Simulation summary

Compound & Space group & System & Functional & Remark & Result & measured \\
\hline
ZnCu$_2$RuY$_4$ & R$\bar{3}$m & substitutional Co impurity at the Cu site (Co$_{Cu}$), 1-in-8 replacement & PBEsol & - & mean density of states in a window of roughly ±0.4 eV centred on E$_F$ 0.678 states/eV per atom & - \\
ZrHf$_2$C$_2$N & P$\bar{3}$m1 & - & PBEsol & without LO-TO splitting & highest phonon wavenumber at q = 0 (without LO–TO splitting) 643 cm^-1 & - \\
(001)-oriented SnSeTe surface & Pnma & thickness t = 8.8 Å & HSE06 & doubtful: it includes the strain energy of another functional's geometry & surface energy σ 0.11 J/m² & - \\
CoPd$_2$K$_2$S$_4$ & Fmmm & - & HSE06 & - & net spin moment 0.11 μB/atom & - \\
Co3Si & Cmcm & (001) surface, 10.9 Å film & r2SCAN & - & surface energy σ 2.37 J/m² & - \\
LaY2Ni9 & R-3m & - & r2SCAN & - & lattice parameter along the a axis 4.973 angstrom; c-axis lattice parameter 24.25 angstrom; D$_{calc}$ 8.104 g/cm³; average distance from each atom to its closest neighbor 2.561 angstrom; mean separation ⟨d⟩ between nickel and its 6 closest neighbors 2.480 angstrom & a = 5.034, c = 24.507 Å (X-ray diffraction) \\
alpha-Ti & P63/mmc & Zn substituting for Ti, 1 in 36 & HSE06 & - & substitution energy -0.15 eV & - \\
Nb3Rh & P4/mmm & - & r2SCAN & - & lattice parameter along the a axis 4.531 angstrom; c-axis lattice parameter 3.273 angstrom & - \\